Compound & Symmetry & Case & Theory & Result & observed \\
\hline
CrB-type HfPt & - & - & PET-MAD (a learned potential that was trained on r²SCAN), at its own relaxed structure and not DFT's & mean atomic volume 18.6 Å3/atom & HfPt (Pm-3m): volume 16.85 Å³/atom (diffraction) \\
Pt2B & P63/mmc & - & GGA-PBEsol & formation energy from the elements -0.20 eV atom⁻¹ & - \\
ErFeO3 & Pnma & - & LDA & mean atomic volume 9.6 Å3/atom & volume 11.15 Å³/atom (diffraction) \\
ordered GaSn₀.₅Ge₀.₅S₃ & Fdd2 & on the r2SCAN+rVV10 structure & HSE & calculated Eg 2.19 eV & - \\
InLiS₂ & Pna2₁ & - & GGA-PBEsol & mean atomic volume 22.5 Å3/atom & volume 22.43 Å³/atom (diffraction) \\
Lu₅Sn₃ & P6₃/mcm & - & revPBE+D3 & mean atomic volume 25.4 Å3/atom & - \\
Ni3Ti-type Pd₃Zr & - & - & revTPSS & cell length a 5.612 Å; lattice parameter c 9.217 Å & a = 5.612, c = 9.232 Å (D0_24) \\
CoP & Pnma & - & OFR2 & mean atomic volume 11.2 Å3/atom & volume 11.66 Å³/atom (diffraction) \\
AlOCl & Pmmn & - & vdW-DF2 & mean atomic volume 15.8 Å3/atom & volume 16.71 Å³/atom (diffraction) \\
Mg3Cd & P63/mmc & - & LAK & longitudinal sound velocity 4.69 km s⁻¹; shear-wave speed 2.68 km s⁻¹; Debye characteristic temperature 317 K & Debye temperature 290 K \\
zinc-blende GaN & F-43m & - & BEEF-vdW & TO phonon wavenumber at the Brillouin zone centre 512 cm-1 & zone-centre TO phonon 558 cm⁻¹ (zincblende, 300 K, Raman scattering) \\
post-perovskite CaIrO₃ & - & - & PBEsol, Reuss's bound at 300 K, on the crystal relaxed again in that & B0 165 GPa & bulk modulus 181 GPa (single crystal, single-crystal compression to 8 GPa) \\